{"compound": "YTlSe2", "space_group": "R-3m", "system": "on the lattice of ScTlSe2", "method": "PBEsol", "polycrystalline shear modulus in the Voigt-Reuss-Hill approximation [GPa]": 33.96, "Young's modulus (Voigt–Reuss–Hill average) [GPa]": 87.29, "single-crystal elastic constant C11 [GPa]": 107.6, "single-crystal elastic constant C12 [GPa]": 35.77, "single-crystal elastic constant C13 [GPa]": 51.89}
{"compound": "BaLaFeSnO6", "space_group": "Pc", "system": "on the lattice of SrLaFeSnO6", "method": "HSE06", "polycrystalline shear modulus in the Voigt-Reuss-Hill approximation [GPa]": 84.68, "Young's modulus (Voigt–Reuss–Hill average) [GPa]": 221.1, "maximum atom-resolved spin moment [Bohr magnetons]": 4.157, "Poisson's ratio ν_H in the Hill approximation": 0.306, "longitudinal wave velocity of the polycrystalline aggregate [km/s]": 6.510, "shear sound speed (polycrystalline) [km/s]": 3.443}
{"compound": "K2PdNiH6", "space_group": "P-3m1", "method": "HSE06", "polycrystalline shear modulus in the Voigt-Reuss-Hill approximation [GPa]": 13.73, "Young's modulus (Voigt–Reuss–Hill average) [GPa]": 35.33, "single-crystal elastic constant C11 [GPa]": 39.33, "single-crystal elastic constant C12 [GPa]": 12.54, "single-crystal elastic constant C13 [GPa]": 6.73, "single-crystal elastic constant C33 [GPa]": 152.2}
{"compound": "lonsdaleite silicon", "method": "Tersoff (force field)", "polycrystalline shear modulus in the Voigt-Reuss-Hill approximation [GPa]": 51.96, "Young's modulus (Voigt–Reuss–Hill average) [GPa]": 132.4, "single-crystal elastic constant C11 [GPa]": 172.3, "single-crystal elastic constant C12 [GPa]": 69.27, "single-crystal elastic constant C13 [GPa]": 51.80, "single-crystal elastic constant C33 [GPa]": 189.8, "experimental value": "Si (Fd-3m): shear modulus 66.5 GPa; Si (phase not stated): Young's modulus 165 GPa (melt-infiltrated phase in SiC/SiC composite matrix, nanoindentation)"}